Calculated properties

compound; space group; system; theory; remark; ΔE_f [eV/atom]; experiment
Co3Rh2PtNi2; Cm; -; r2SCAN meta-GGA; -; 0.0; -
fluorite-type Al2Pt; Fm-3m, cubic; -; r2SCAN meta-GGA; -; -1.0; formation enthalpy -252 kJ/mol (quoted from the de Boer and Pretorius compilations)
AgCaLaTe3; P21/m, monoclinic; -; PBEsol+D3(BJ); doubtful: it includes the strain energy of another functional's geometry; -1.2; -
RuZr5; C2/m, monoclinic; -; TM; doubtful: it includes the strain energy of another functional's geometry; -0.2; -
BiGeSbTe4; Pm, monoclinic; freestanding sheet, 1 layer; rev-vdW-DF2; -; -0.1; -
LuAlF6; Fm-3m; -; r2SCAN meta-GGA; -; -4.1; -
Co2MnNi4Pt; Fmm2, orthorhombic; -; r2SCAN meta-GGA; -; -0.1; -
beta-MoSi2; -; -; r2SCAN meta-GGA; -; -0.4; MoSi2 (I4/mmm): formation enthalpy -131 kJ/mol (298 K, thermochemical tables)
Ba8Pt3Pd2; C2/m; -; r2SCAN meta-GGA; -; -0.6; -
Mo2N4Na8OS3; P1, triclinic; -; GGA-PBEsol; -; -0.8; -
Al3Fe4Si; P4/mmm, tetragonal; -; TM; doubtful: it includes the strain energy of another functional's geometry; -0.4; -
FeAg5PdCu2; Fmm2; -; MACE-MPA-0 (machine-learned potential); -; 0.1; -
C2NSi3W6; P2, monoclinic; -; GGA-PBEsol; -; 0.0; -
InCl3; C2/m; -; rev-vdW-DF2; -; -1.3; formation enthalpy -128.4 kcal/mol (298 K)
SnGeSeTe; R3m; -; WC; doubtful: it includes the strain energy of another functional's geometry; -0.3; -
CGaMnTi; P63mc, hexagonal; -; r2SCAN meta-GGA; doubtful; -0.5; -